Computed values

Calculations on neutral Vac_Nb in MoNbS4 (#187) (biaxially strained by -1.2% in the (0001) plane, cell of 24 atoms) with GGA-PBE yield a density of states within about 0.4 eV of the Fermi level of 0.266 states/eV per atom.
Calculations on MgS (magnesium sulphide) (#136) with HSE06@PBE yield a calculated band gap of 4.56 eV.
With DFT-LDA, we obtain for neutral Al_Cu in Al3CuPt (#156) (supercell size: 30 atoms) a density of states within about 0.4 eV of the Fermi level of 0.253 states/eV per atom.
With DFT-LDA, we obtain for a two-dimensional crystal of Cl2ORu (#71) (2-layer slab) (remark: doubtful) a cleavage energy of 0.17 J/m².
Calculations on ε-indium sulphide with GGA-PBE yield a lattice constant a of 6.663 Å, a lattice constant c of 17.89 Å, a density of 4.721 g/cm³, a mean distance to the nearest neighbour of 2.593 Å and a shortest distance between two atoms of 2.593 Å. When it is measured, a = 6.561, c = 17.57 Å (diffraction). When In2S3 (β, I41/amd) is measured, the density is 4.63 g/cm³ (300 K).
Calculations on Al_In in In2N5Sc2Y (#166) (substitution level 1/6) with GGA-PBE yield a substitution energy of -2.13 eV.
Calculations on the (100) surface of CdMgO3Zn (#44) (10.0 Å thick layer) with GGA-PBEsol yield a surface energy of 1.06 J/m².
Calculations on neutral Vac_N (next to 4 B) in Al2B3N4P (#8) (supercell size: 30 atoms) with GGA-PBE (remark: doubtful) yield a calculated widest gap near the Fermi level of 0.952 eV.
With GGA-PBEsol, we obtain for the (100) surface of CCrS (#31) (5.8 Å thick layer) (remark: doubtful) a surface energy of 0.77 J/m².
Calculations on the (001) surface of epsilon-FeSi-type nickel monosilicide (4.5 Å thick layer) with GGA-PBE (remark: doubtful) yield a density of states within about 0.2 eV of the Fermi level of 0.413 states/eV per atom.
With HSE06 hybrid DFT, we obtain for the (11-20) surface of AlHSnSr (#156) (8.9 Å thick layer) a calculated smallest direct gap of 0.943 eV.
Calculations on Sn (I4/mmm) with r2SCAN meta-GGA yield an elastic constant C44 of 20.74 GPa.
Calculations on Br2Cl4F6Ti3 (#12) with PBE+D3(BJ) yield a mean distance from Cl to its nearest neighbour of 2.240 Å and a mean distance from Br to its nearest neighbour of 2.396 Å.
Calculations on SnSSe (P21/m) with revPBE+D3(BJ) (remark: doubtful: it includes the strain energy of another functional's geometry) yield a formation energy of -0.50 eV per atom.
With DFT-LDA, we obtain for O6Si2Ti (#5) a volume of 13.2 Å³ per atom.
Calculations on the (11-20) surface of ordered InP0.5As0.5 (#156) (6.4 Å thick layer) with GGA-PBE yield an ionization potential of 5.33 eV.
Calculations on rock-salt barium monotelluride (#225) with r2SCAN meta-GGA yield a volume of 44.0 Å³ per atom. In experiments on it, the volume is 42.62 Å³/atom (diffraction).
With GGA-PBEsol, we obtain for Ag3Ni (#123) a calculated band gap of 0.00 eV.
With HSE06 hybrid DFT, we obtain for the (110) surface of B1 lithium hydride (14.1 Å thick layer) a calculated smallest direct gap of 4.016 eV.
With PET-MAD-S 1.6 (machine-learned potential), we obtain for a neutral S vacancy (site 1 of 4) in 6R-TaS2 (R3m) (24-atom cell, Ta-rich) (remark: doubtful: it includes the strain energy of another functional's geometry) a formation energy of 1.52 eV.
With rVV10, we obtain for neutral H_i in Co3In2S2 (#166) (supercell size: 28 atoms) (remark: doubtful) a density of states within about 0.4 eV of the Fermi level of 0.603 states/eV per atom.
Calculations on the (11-20) surface of CuRh (#187) (6.7 Å thick layer) with GGA-PBE yield a work function of 4.61 eV.
With PBE0@PBE, we obtain for the (0001) surface of corundum-type indium sesquioxide (9.8 Å thick layer) a calculated band gap of 3.35 eV. Measurements on bulk In2O3 (corundum (α), R-3c) find an optical gap of 3.7 eV.
Calculations on Zn_Cr in CrF3 (chromium trifluoride) (#167) (substitution level 1/8) with r2SCAN meta-GGA yield a net spin moment of the cell of 20 μB and a largest spin moment on one atom of 2.855 μB.